Nb<sub>2</sub>BAs [P6<sub>3</sub>/mmc, hexagonal] / PBEsol / volume 14.5 Å³ per atom
ordered Ba<sub>0.5</sub>Sr<sub>0.5</sub>Tl<sub>2</sub>O<sub>2</sub> [P2/m, monoclinic] / r2SCAN+D3(BJ) / electron effective mass 0.32 electron masses
Li<sub>2</sub>HfTeO<sub>6</sub> [R3, rhombohedral], neutral hafnium monovacancy (V<sub>Hf</sub>), 70-atom simulation cell / HSE06 / theoretical widest gap near the Fermi level 2.480 eV / theoretical gap between filled and empty levels 0.359 eV / net spin moment of the cell 4 μB / largest spin moment on one atom 0.781 μB; vs observed: undoped Li2HfTeO6 (R3): band gap 3.98 eV (powder)
TaZn<sub>3</sub> [P4/mmm, tetragonal], substitutional gallium on the zinc site (Ga<sub>Zn</sub>) (next to 4 Ta and 8 Zn), 1/24 substitution / r2SCAN+SOC / density of states within about 0.4 eV of the Fermi level 0.259 states/eV per atom
sudovikovite (PtSe<sub>2</sub>), substitutional sodium on the platinum site (Na<sub>Pt</sub>), 1/18 substitution / r2SCAN+SOC (remark: doubtful: it includes the strain energy of another functional's geometry) / substitution energy 1.16 eV
ordered Mg<sub>0.75</sub>Cd<sub>0.25</sub>O [Pmn2<sub>1</sub>, orthorhombic], substitutional antimony on the magnesium site (Sb<sub>Mg</sub>) (site 1 of 2), 1/12 substitution / HSE06 / substitution energy 6.00 eV
Cd2MgZnTe4 [Amm2] / PBEsol / volume 32.3 Å³ per atom
sinoite (Si<sub>2</sub>N<sub>2</sub>O), substitutional antimony on the oxygen site (Sb<sub>O</sub>), Sb doping level: 25% / sX-LDA / theoretical widest gap near the Fermi level 2.267 eV / theoretical gap between filled and empty levels 0.930 eV / net spin moment of the cell 1 μB / largest spin moment on one atom 0.632 μB
TiPtAuCu [I-4m2], (100) surface, 9.7 Å film / r²SCAN / density of states within about 0.2 eV of the Fermi level 0.713 states/eV per atom
TaMoSe<sub>4</sub> [C2/m, monoclinic] / LDA (remark: doubtful: it includes the strain energy of another functional's geometry) / formation energy -0.73 eV per atom
TeSeO<sub>4</sub> [C222<sub>1</sub>, orthorhombic] / AM05 / volume 14.5 Å³ per atom; vs observed: TeSeO4 (P1): volume 15.14 Å³/atom (diffraction)
Y<sub>4</sub>N<sub>2</sub>Te<sub>3</sub> [C2/m, monoclinic] / PBEsol / lowest optical phonon at the zone centre (negative if imaginary) 47.44 cm⁻¹
Sr3BiS4 [I4/mmm], (100) surface, 15.0 Å film / r2SCAN+SOC (remark: doubtful: it includes the strain energy of another functional's geometry) / surface energy 0.39 J/m²
CdZn<sub>2</sub>SSe<sub>2</sub> [I-4m2, tetragonal] / HSE06 / formation energy -0.84 eV per atom
HfSnSe<sub>2</sub>Te<sub>2</sub> [P3m1, trigonal], substitutional bromine on the tellurium site (Br<sub>Te</sub>) (next to 3 Hf), 1/8 substitution / LDA / density of states within about 0.4 eV of the Fermi level 0.351 states/eV per atom
Y<sub>3</sub>CuZn<sub>2</sub> [P4/mmm, tetragonal] / PBEsol / elastic constant C33 102.3 GPa / elastic constant C44 39.61 GPa / Poisson's ratio (Hill average) 0.289 / longitudinal speed of sound in a polycrystal 4.386 km/s / transverse speed of sound in a polycrystal 2.388 km/s / elastic Debye temperature 286.6 K
La<sub>2</sub>Au<sub>2</sub>Ga [P4/mbm, tetragonal] / PET-MAD-S 1.6 (machine-learned potential) / volume 25.8 Å³ per atom
Na<sub>3</sub>TeH [P6<sub>3</sub>/mmc, hexagonal], substitutional arsenic on the tellurium site (As<sub>Te</sub>), 1/6 substitution / r²SCAN / lattice constant a 6.626 Å / lattice constant c 5.473 Å / mean distance from the doped site to its 12 nearest neighbours 3.308 Å / change in volume per atom -1.314 %
ordered In<sub>0.75</sub>Al<sub>0.25</sub>As<sub>0.5</sub>Sb<sub>0.5</sub> [Pmm2, orthorhombic], neutral indium on the antimony site (In<sub>Sb</sub>) (next to 4 In), 32-atom simulation cell / r²SCAN / mean outward shift of the defect site's first shell of neighbours -0.016 Å / largest shift of a host atom 0.195 Å
HfO<sub>2</sub> [P4<sub>2</sub>/nmc, tetragonal], substitutional gadolinium on the hafnium site (Gd<sub>Hf</sub>), 1/8 substitution / DD-r2SCANH / theoretical widest gap near the Fermi level 6.349 eV / theoretical gap between filled and empty levels 0.000 eV / net spin moment of the cell 6 μB / largest spin moment on one atom 6.782 μB; vs observed: undoped HfO2 (amorphous): band gap 5.7 eV (electron energy loss spectroscopy)
Ga2SeTe2 [Cc], (010) surface, 7.0 Å film / HISS / theoretical smallest direct gap 1.639 eV; vs observed: bulk Ga2SeTe2 (defect zincblende, vacancies without long-range order, F-43m): band gap 1.27 eV (optical transmission and reflectance)
SrMgIn<sub>2</sub>Al [I-4m2, tetragonal], substitutional cadmium on the magnesium site (Cd<sub>Mg</sub>), 1/5 substitution / HSE06 / density of states within about 0.4 eV of the Fermi level 0.219 states/eV per atom
YTaO<sub>4</sub> [Pmn2<sub>1</sub>, orthorhombic] / r²SCAN / hole mass (harmonic mean over directions) 3.349 m_e
Nb6Mn3O11 [P-3m1], neutral O vacancy (next to 4 Nb), 40-atom cell, from the pure elements / r2SCAN+rVV10 (remark: not the ground state; doubtful: it includes the strain energy of another functional's geometry) / formation energy 6.81 eV